DFT results

We ran PBEsol on trigonal CdBe7S5Se3 in No. 156 (+1.5% equibiaxial strain in (0001), other strain components zero) (remark: without LO-TO splitting) and found that its top optical phonon is 622 cm⁻¹.

When tetragonal BaMgAl in No. 139 (-2% [110] uniaxial strain) is calculated with r2SCAN, the density of states within about 0.2 eV of the Fermi level is 0.626 states/eV per atom, the energy relative to the unstrained cell is 1.817 meV/atom and the uniaxial stress, positive in tension is -0.956 GPa.

We ran PBEsol on triclinic MnCr2Se4 in No. 2 (-3% equibiaxial strain in (001), other strain components zero) and found that its net moment is 0.00 μB per atom.

We ran HSE06 on tetragonal BeAu2SiSe4 in No. 121 and found that its highest zone-centre vibration of the computed cell is 507.5 cm⁻¹.

We ran r²SCAN+rVV10 on rhombohedral SnBi2Te4 in No. 166 (remark: without LO-TO splitting) and found that its top optical phonon is 144 cm⁻¹. In the lab, it shows a highest zone-centre phonon of 131 cm⁻¹ (single crystal, Raman at 514 nm).

We ran LDA on VAs4 in C2/c and found that its density of states within about 0.2 eV of the Fermi level is 0.481 states/eV per atom.

When zinc-blende CdSe in F-43m (-2.4% uniaxial strain along [111], other dimensions held) is calculated with HSE06, the calculated band gap is 1.49 eV. When unstrained CdSe (zincblende, F-43m) is measured, the band gap is 1.7 eV (300 K).

When hexagonal SrRhP in No. 194 is calculated with r2SCAN, the calculated band gap is 0.00 eV.

When Sr2ZnO2Br2 in C2/m (-0.5% biaxial strain in the (100) plane) is calculated with LDA, the energy relative to the unstrained cell is 0.260 meV/atom and the mean in-plane stress, positive in tension is -0.419 GPa.

When LiCoNiGe in F-43m is calculated with OFR2, the density of states within about 0.4 eV of the Fermi level is 0.535 states/eV per atom.

We ran HSE06 on tetragonal BSi2As in No. 122 and found that its mean electron mass is 0.28 electron masses.

We ran PET-OMat-S (machine-learned potential) on tetragonal ordered Sn0.125Si0.875 in No. 121 (external pressure of 4 GPa) and found that its volume is 21.0 Å³ per atom.

When SrCuBr4 in I4/mcm is calculated with r2SCAN (remark: without LO-TO splitting), the top optical phonon is 211 cm⁻¹.

We ran r2SCAN on FeSi-type CoSi (-1.5% [111] uniaxial strain) and found that its lowest optical phonon at the zone centre (negative if imaginary) is 208.6 cm⁻¹.

When orthorhombic ScPdCu in No. 63 is calculated with r²SCAN+rVV10, the volume is 16.1 Å³ per atom.

When orthorhombic AuGaTeSe in No. 24 is calculated with PET-OMat-S (machine-learned potential), the energy of formation is -0.27 eV per atom.